{"formula": "tetragonal LaSbO2Te", "sg": "I4mm", "xc": "HSE06", "theoretical band gap [eV]": 1.33}
{"formula": "orthorhombic K2VCl3F", "sg": "Immm", "case": "(010) facet, 7.3 Å thick", "xc": "r²SCAN", "remark": "not the ground state", "theoretical band gap [eV]": 1.00}
{"formula": "AgBS2", "case": "slab cut parallel to the (100) plane, thickness ≈ 13 Å, indices referred to the ordered cell, Te substituted for the outermost S", "xc": "HISS", "theoretical band gap [eV]": 2.02}
{"formula": "beta-WP2", "case": "substitutional Sr on the W site, 1-in-12 replacement", "xc": "PET-OMat-S (machine-learned potential)", "substitutional energy [eV]": 2.64}
{"formula": "monoclinic NaAsS2", "sg": "C2/c", "experimental value": "NaAsS2 (P21/c): band gap = 2.23 eV", "xc": "rev-vdW-DF2", "theoretical minimum direct band gap [eV]": 1.478}
{"formula": "trigonal PdPt2NiGe2", "sg": "P3m1", "case": "substitutional Cu on the Pt site (next to 4 Ge, 3 Pd and 3 Pt), 1-in-12 replacement", "xc": "HSE06", "density of electronic states g(E) within roughly 0.4 eV on either side of the Fermi level [states/eV per atom]": 0.254}
{"formula": "orthorhombic ordered Hg0.5Zn0.5Te", "sg": "Pmn21", "case": "(100) facet, 8.9 Å thick", "xc": "mBEEF", "E_vac − E_VBM [eV]": 5.44}
{"formula": "orthorhombic SrCaPdGa", "sg": "Amm2", "case": "(110) facet, 10.7 Å thick", "xc": "HSEsol", "remark": "doubtful: it includes the strain energy of another functional's geometry", "surface formation energy [J m-2]": 0.73}
{"formula": "Fr2ZnSe2", "sg": "Ibam", "case": "Al substituting for Zn, 1 in 6", "xc": "HSE06", "remark": "doubtful: it includes the strain energy of another functional's geometry", "substitutional energy [eV]": 0.87}
{"formula": "monoclinic Ag3Cu2Al5", "sg": "Cm", "case": "neutral Al vacancy defect (next to 4 Ag, 6 Al and 2 Cu), relative to the pure elements, supercell of 30 atoms", "xc": "r2SCAN+SOC", "remark": "doubtful: it includes the strain energy of another functional's geometry", "ΔEf [eV]": 0.25}
{"formula": "cubic Ru3Pt5Al8", "sg": "Pm-3m", "xc": "r²SCAN", "formation energy [eV per atom]": -0.98}
{"formula": "monoclinic HfPt4S4Se6", "sg": "C2/m", "case": "neutral Se vacancy defect (site 3 of 3), relative to the pure elements, supercell of 30 atoms", "xc": "r2SCAN+D3(BJ)", "ΔEf [eV]": 2.21}
{"formula": "1T-SiTe2", "xc": "LDA", "density of electronic states g(E) within roughly 0.4 eV on either side of the Fermi level [states/eV per atom]": 0.541}
{"formula": "ullmannite-type IrSbSe", "sg": "P213", "case": "(001) surface, 6.2 Å film", "xc": "HSE06", "surface formation energy [J m-2]": 1.16}
{"formula": "wurtzite-stannite MgCu2SiSe4", "case": "substitutional Ag on the Si site, 1-in-4 replacement", "xc": "WC", "remark": "doubtful: it includes the strain energy of another functional's geometry", "substitutional energy [eV]": 2.45}
{"formula": "tetragonal ScCo4Sb2", "sg": "P42/mnm", "xc": "HSEsol", "theoretical band gap [eV]": 0.00}
{"formula": "orthorhombic Ca2PF", "sg": "Pmmn", "xc": "TPSS", "remark": "doubtful: it includes the strain energy of another functional's geometry", "formation energy [eV per atom]": -2.24}
{"formula": "orthorhombic Sc3RhGaAl2Ge2", "sg": "Amm2", "xc": "GGA-PBEsol", "mean atomic volume [A^3/atom]": 17.0}
{"formula": "monoclinic SrMn2F6", "sg": "C2/m", "case": "(010) facet, 4.1 Å thick", "xc": "r²SCAN", "remark": "not the ground state", "surface formation energy [J m-2]": 0.44}
{"formula": "monoclinic LiV3O8", "sg": "P21/m", "case": "neutral O self-interstitial, 48-atom supercell", "xc": "HSE06", "theoretical largest Eg near the Fermi energy [eV]": 2.313, "theoretical E_LUMO − E_HOMO [eV]": 2.313}
{"formula": "triclinic SrCaAg2O4", "sg": "P-1", "xc": "r²SCAN", "mass per unit volume [g/cm^3]": 5.867, "mean distance to the closest neighbouring atom [angstrom]": 2.166, "lattice parameter along the a axis [angstrom]": 3.491, "unit-cell edge length b [angstrom]": 5.813, "cell parameter along the c axis [angstrom]": 5.927, "average nearest-neighbor distance around Sr (CN = 6) [angstrom]": 2.540}
{"formula": "tetragonal Cr5Al", "sg": "P4/mmm", "case": "(110) facet, 6.1 Å thick", "xc": "PBEsol+DMFT", "largest long-lived d-shell local moment in the paramagnetic state [μ_B]": 4.071, "largest instantaneous d-shell magnetic moment [μ_B]": 4.212}
{"formula": "monoclinic NbSi3C4", "sg": "Pm", "xc": "r²SCAN", "lattice parameter along the a axis [angstrom]": 5.520, "unit-cell edge length b [angstrom]": 3.124, "cell parameter along the c axis [angstrom]": 10.49}
{"formula": "Nb3Br8", "case": "substitutional W on the Nb site in a sheet, 1-in-9 replacement", "xc": "r²SCAN", "lattice parameter along the a axis [angstrom]": 7.101, "thickness between the outermost atoms [angstrom]": 3.820, "average bond length at the dopant site (8 nearest neighbors) [angstrom]": 2.655, "relative change in area per atom [%]": -0.818}